First-principles data

Crystal, Space group, System, experimental value, Theory, Remark, Result
magnesium oxide, Fm-3m, applied [001]–[110] shear of +3.38%, "unstrained MgO (Fm-3m): Debye temperature 946 K (limit as T approaches 0 K); unstrained MgO (rock salt, Fm-3m): longitudinal speed of sound 9.699 km/s (298 K, Hill average from single-crystal constants, ultrasonic pulse), transverse speed of sound 6.049 km/s (300 K, Hill average of single-crystal elastic constants, ultrasonic pulse)", PBEsol, -, longitudinal acoustic velocity (polycrystalline average) 9.519 km s⁻¹; polycrystalline transverse sound velocity 5.905 km s⁻¹; Debye temperature from elastic constants 919.5 K
InGaB2N4, I-4, -, -, PBEsol, without LO-TO splitting, top zone-centre optical mode 852 1/cm
TiVC2, P4/mmm, -, -, PBEsol, -, "elastic constant C13 122.2 GPa; elastic constant C33 652.1 GPa; elastic constant C44 194.8 GPa; ħω_p (directional average) 5.054 eV; free-carrier plasma energy in the ab plane 4.766 eV; bare c-axis plasma frequency ωp,c 5.586 eV"
TlCl, Fm-3m, -, TlCl (Pm-3m): volume 29.68 Å³/atom (diffraction), r²SCAN, -, V/N 33 A^3/atom
rock-salt ZrN, Fm-3m, at 8 GPa, "ZrN (Fm-3m): plasma energy 7.35 eV (film, 295 K, Drude-Lorentz fit to published optical spectra)", LDA, -, density of states within about 0.2 eV of the Fermi energy 0.316 states/eV per atom; average Fermi velocity 10.62 10⁵ m/s; ħω_p (directional average) 9.104 eV; direction-averaged ρλ 6.458 10⁻¹⁶ Ω m²
Ti3InGe, Pm-3m, -, -, PBEsol, -, density of states within about 0.2 eV of the Fermi energy 1.004 states/eV per atom; GH 41.46 GPa; VRH-averaged elastic modulus E 108.6 GPa; elastic constant C11 259.2 GPa; elastic constant C12 12.87 GPa; elastic constant C44 15.75 GPa
half-Heusler ScAuSn, -, -, volume 22.04 Å³/atom (diffraction), r²SCAN, -, V/N 23 A^3/atom
stishovite (silica), -, -1% [100] uniaxial strain, "unstrained SiO2 (P42/mnm): optical gap 8.75 eV (single crystal, 290 K, optical absorption threshold)", B3LYP, -, calculated minimum direct band gap 8.023 eV
zinc-blende gallium arsenide, F-43m, -, band gap 1.4 eV (300 K), HSE06@PBE, -, calculated minimum direct band gap 1.127 eV
ordered Ga0.5In0.5P, P3m1, -, "Ga0.5In0.5P (alloy, F-43m): band gap 1.9 eV (295 K)", PBE0@PBE, -, calculated bandgap energy 2.1 eV
Ti2NbVN4, Cmmm, -, -, PET-MAD-S 1.6 (machine-learned potential), without LO-TO splitting, top zone-centre optical mode 596 1/cm
iodargyrite (silver iodide), -, -, volume 34.03 Å³/atom (diffraction), r²SCAN, -, V/N 35 A^3/atom